AM05 predicts that ordered Mg0.25Hg0.25Zn0.5Te0.5Se0.5 (C2) has a directional harmonic mean hole mass ⟨1/m_h*⟩⁻¹ of 0.225 m_0 and a mixing enthalpy with respect to I-42m MgHgZn2Se4 and I-42m MgHgZn2Te4 of 8.536 meV/atom.
PET-MAD-S 1.6 (machine-learned potential) gives the Sr-Mg-Cd compound SrMgCd5 (I-4m2) a C44 of 20.18 GPa, a Poisson's ratio (Hill) of 0.306, an aggregate compressional wave velocity V_P of 3.279 km s⁻¹, a v_t (polycrystal) of 1.734 km s⁻¹ and a Debye temperature (elastic) of 201.3 K.
r2SCAN+SOC gives the Ag-Pt-Cu-Al compound AgPtCuAl (Pmmm) (remark: doubtful: the cell and its end members may not have kept one structure) a mixing enthalpy with respect to P4/mmm Pt2CuAl and P4/mmm Ag2CuAl of 12.27 meV/atom.
r²SCAN predicts that the Ba-Pd-Zn-Ga compound BaPdZnGa (R3m) has an intrinsic resistivity at 300 K of 37.2 μΩ cm.
Experiment gives Cd4ZnTe5 (alloy, F-43m) a band gap of 1.57 eV (300 K, optical transmission cut-on). HSE predicts that Cd4ZnTe5 (I-4m2) has a calculated energy band gap of 1.58 eV.
rev-vdW-DF2 gives Nb2IrCo5 (Amm2) a DOS near E_F (about ±0.2 eV) of 0.909 states/eV per atom.
PET-OMat-S (machine-learned potential) gives cobalt palladium copper nitride (CoPdCu2N) (P4/mmm) (remark: without LO-TO splitting) a highest optical phonon frequency at Γ of 673 1/cm.
MACE-MPA-0 (machine-learned potential) gives AlZrCN (R3m) (remark: without LO-TO splitting) a highest optical phonon frequency at Γ of 622 1/cm.
PBEsol+U predicts that Mg2ZnO3 (P-6m2) (-1% biaxial strain in the (0001) plane) has a calculated energy band gap of 2.22 eV.
When LuBi2O4Cl (P4/mmm) is measured, a = 3.823, c = 8.856 Å (powder X-ray diffraction). HSE predicts that LuBi2O4Cl (P4/mmm) has a theoretical density of 8.743 g/cm3, an average nearest-neighbor distance of 2.374 angstrom, a lattice parameter a of 3.827 angstrom, a c of 8.978 angstrom and a mean distance between the bismuth site and the 4 closest atoms of 2.212 angstrom.
r²SCAN predicts that MAX-phase Ta2GaC ((0001)-plane biaxial strain: +1.2%) has a DOS near E_F (about ±0.2 eV) of 0.384 states/eV per atom, a total energy per atom referenced to zero strain of 3.894 meV/atom and an average in-plane normal stress (+ tensile, − compressive) of 3.486 GPa.
HSE gives the Sc-Ir-Ga compound ScIr2Ga (Fm-3m) a softest optical mode frequency at q = 0 (negative if unstable) of 162.8 1/cm.
r²SCAN gives Sc3GaN4 (Cmmm) a cell volume per atom of 10.9 Å³/atom.
HSE gives platinum nickel silicide (PtNiSi) (P3m1) (remark: without LO-TO splitting) a highest optical phonon frequency at Γ of 379 1/cm.
revTPSS gives PtSiP2 (P-4m2) a ΔE_f of -0.23 eV atom⁻¹.
PET-MAD-S 1.6+D3(BJ) (machine-learned potential) predicts that strontium bismuth oxide (SrBi2O4) (C2/m) (uniaxial strain ∥ [001]: +2%) has a total energy per atom referenced to zero strain of 0.763 meV/atom and a σ (uniaxial, tension positive) of 0.635 GPa.
BLYP predicts that calcium zinc oxide (CaZn3O4) (P-4m2) has a C13 of 115.7 GPa, a C33 of 143.0 GPa, a C44 of 41.20 GPa, a Poisson's ratio (Hill) of 0.379, an aggregate compressional wave velocity V_P of 6.152 km s⁻¹ and a v_t (polycrystal) of 2.717 km s⁻¹.
r2SCAN+rVV10 predicts that manganese tin sulfide (MnSnS4) (P2/m) has a net spin moment of 0.50 Bohr magnetons per atom.
evGW@r2SCAN predicts that K2Cd2OSe2 (C2/m) ((010)-plane biaxial strain: +1.5%) has a calculated energy band gap of 2.83 eV.
AM05 gives cadmium tantalum oxide (CdTa2O6) (Imm2) a directional harmonic mean hole mass ⟨1/m_h*⟩⁻¹ of 1.941 m_0.
DD-r2SCANH predicts that lithium scandium niobium oxide (LiSc2NbO6) (R3) has a calculated energy band gap of 6.35 eV.
r2SCAN+D3(BJ) predicts that ordered InSbS1.5Te1.5 (R-3m) has a theoretical density of 5.858 g/cm3, an average nearest-neighbor distance of 2.805 angstrom, a lattice parameter a of 4.001 angstrom, a c of 58.39 angstrom and a mean distance between the indium site and the 6 closest atoms of 2.727 angstrom.
GGA-PBEsol gives scandium aluminum nitride (Sc4Al3N7) (R3m) a softest optical mode frequency at q = 0 (negative if unstable) of 98.70 1/cm.
GGA-PBEsol predicts that the Sc-Cd-Ni compound ScCdNi4 (F-43m) has a ΔE_f of -0.39 eV atom⁻¹.